DFT results

## Sn4Ru3Sb3 (Im-3m, cubic)
r²SCAN results
cell volume per atom: 20.7 A^3/atom

## Ir2ScO6 (P-31m, trigonal)
r²SCAN results
shear modulus of elasticity: 51 GPa
Young's modulus (Y): 141 GPa

## YMgPd2 (Fm-3m)
r²SCAN results
shear modulus of elasticity: 25 GPa
Young's modulus (Y): 70 GPa

## Re4V3N5 (P-6m2, hexagonal)
r²SCAN results
bulk modulus B: 390 GPa

## TiSi15C16(110) (I-43m, cubic)
r²SCAN results
remark: on the TiSi3C4 side of (110), C next to Ti, H to C
E_ads(dissociated CH4, adjacent fragments, r2SCAN): -0.78 eV

## BiGdO3 (R-3, rhombohedral)
r²SCAN results
highest magnetic moment on any atom: 6.85 Bohr magnetons
volume magnetization μ0M: 0.00 T
E(lowest non-FM order) − E(FM): -3 meV per magnetic atom

## CdAg2GeSe4 (Pc, monoclinic)
r2SCAN+rVV10 results
volumetric mass density: 5.73 g/cm³
decomposition energy (negative if stable): 7 meV per atom
crystal binding energy relative to isolated atoms: 3.17 eV/atom

## VNb10TiB24 (P-6m2, hexagonal), compare: mixture
RPBE results
Eg (RPBE): 0.00 eV

## ilmenite TiCdO3
GGA-PBEsol results
shear modulus of elasticity: 52 GPa
Young's modulus (Y): 142 GPa
experiment: TiCdO3 (perovskite, Pnma): shear modulus 98 GPa (isotropic aggregate)

## Sn8Ga7Ti20 (C2/m, monoclinic), N_i
r²SCAN results
binding energy of a single interstitial N atom: 2.91 eV
relaxation volume of one N interstitial: -0.3 Å³
change in total magnetic moment of the cell on adding one N atom: -0.47 Bohr magnetons

## TaScC2 (Fd-3m, cubic)
r²SCAN results
cell volume per atom: 11.7 A^3/atom

## CdPbBr4(101) (P2/c, monoclinic)
r2SCAN+rVV10 results
surface energy per unit area: 0.21 J/m²

## Ra2LiPO2N2(010) (Cmc2_1, orthorhombic)
band alignment in G0W0 (on r2SCAN's bands) results
IP (G0W0): 2.67 eV
electron affinity from one-shot GW: -1.64 eV

## hexagonal Ga2S3
r²SCAN results
net magnetic moment μ: 0.00 Bohr magnetons per atom

## Al3ScC3 (P6_3/mmc, hexagonal), start: r²SCAN
GW (G0W0 from r2SCAN) results
calculated VBM–CBM gap: 0.97 eV

## MgRb2H4 (Pnma, orthorhombic)
r²SCAN results
bulk modulus B: 14 GPa

## Cs3HI2 (Amm2, orthorhombic)
HSE results
calculated VBM–CBM gap: 3.68 eV

## Ba3Zr2S7 (P42/mnm)
HSE results
calculated lowest direct bandgap: 1.66 eV
experiment: band gap 1.28 eV (single crystal, 295 K, photoluminescence peak)

## HfCl2 (R3m)
r2SCAN+rVV10 results
shear modulus of elasticity: 28 GPa
Young's modulus (Y): 69 GPa

## SnSr3H2 (Cmcm, orthorhombic)
r2SCAN+rVV10 results
calculated VBM–CBM gap: 0.42 eV

## W2MgN4 (R-3m, rhombohedral)
r2SCAN+rVV10 results
E_form: -0.52 eV/atom

## cubic VSrO3, Va_O^{×}
r²SCAN results
change in net spin moment caused by a single vacancy: 2.03 Bohr magnetons

## RhPd5Te4 (P1, triclinic)
r²SCAN results
shear modulus of elasticity: 33 GPa
Young's modulus (Y): 88 GPa

## Al3Ni7La2 (P2/m, monoclinic)
r²SCAN results
volumetric mass density: 7.00 g/cm³
decomposition energy (negative if stable): 39 meV per atom
crystal binding energy relative to isolated atoms: 4.71 eV/atom
D(EF): 0.66 per eV per atom

## TaZnCu15Y7O32 (P1, triclinic)
r2SCAN+U results
bulk modulus B: 179 GPa

## Cd3TeSe2 (Imm2, orthorhombic)
HSE results
E_form: -0.69 eV/atom

## AlGa3Te4(11-20) (P3m1, trigonal)
r2SCAN+rVV10 results
surface energy per unit area: 0.69 J/m²

## Sr2SnO3 (P21/c)
the study of doping limits (r2SCAN, against HSE06's band edges) results
EF − EV at the p-type doping limit: -0.01 eV
n-type doping limit below the conduction band minimum: 1.30 eV
minimum of the electron and hole doping limits: -0.01 eV

## Ag2InGaTe2Se2 (C2)
HSE results
calculated VBM–CBM gap: 1.15 eV

## Zn2PtTa4(20-23) (P6_222, hexagonal)
r²SCAN results
workfunction: 4.27 eV

## HgTlF3 (Pnma, orthorhombic)
HSE results
E_form: -1.62 eV/atom

## Ti2BaO5 (Pnma, orthorhombic)
r²SCAN results
E_form: -3.29 eV/atom